First-principles data

vanadium(IV) oxide (VO2) [Pnma, #62] was studied in DFT-r2SCAN, where its maximum local spin moment equals 1.096 μ_B. CuMnO2 [P-1, #2] (P = 4.5 GPa) was studied in HSE03, where its maximum local spin moment equals 3.759 μ_B. In experiments on CuMnO2 (triclinic low-temperature crednerite (C-1 setting), P-1) at ambient pressure, the ordered moment is 3.03 μB (for Mn, 4 K, neutron powder diffraction). B2 NiMn [Pm-3m, #221] (-3% uniaxial deformation along [111]) was studied in PW91, where its computed band gap Eg equals 0.00 eV. Experiment gives unstrained NiMn (L1_0, P4/mmm) a band gap of 0 eV (a metal, no gap). Within DFT-PBE, SiGe2C [P-6m2, #187] is found to have an enthalpy of formation of 0.22 eV per atom. Within DFT-PBE, hcp lanthanum metal (remark: doubtful) is found to have a mean magnitude of the group velocity on the Fermi surface of 3.325 10⁵ m/s. AgAlMo2O8 [P2] (-4.5% biaxial strain in the (001) plane) was studied in DFT-PBE, where its distance from silver to the furthest atom in its first coordination sphere equals 2.290 angstrom and its strain perpendicular to the (001) plane equals 3.947 %. bcc nickel was studied in DFT-PBE, where its mean atomic volume equals 11.0 Å³/atom. Measurements on Ni (Fm-3m) find a volume of 10.94 Å³/atom (diffraction). Within DFT-PBEsol, Ir2PdNiGe4 [Pm, #6] is found to have a ρ of 11.62 g/cm3, an average nearest-neighbor distance of 2.427 angstrom, an a of 5.490 angstrom, a b-axis lattice constant of 3.585 angstrom, a lattice constant c of 6.099 angstrom and an interaxial angle β in the conventional cell of 90.30 deg. Within rSCAN, a sheet of MoReS4 is found to have an electron work function of 4.62 eV. SrRu2TiO6 [P4/mmm, #123] was studied in LAK, where its net magnetization equals 0.32 μB/atom. Rb2NaBiCl6 [P4/mmm, #123] ((001) in-plane biaxial strain of +1%) was studied in DFT (LDA), where its computed min. direct gap equals 1.317 eV. h-TiAl2 (+0.75% uniaxial deformation along [001]) was studied in MEAM (force field) (remark: without LO-TO splitting), where its ω_max(Γ) equals 373 cm^-1.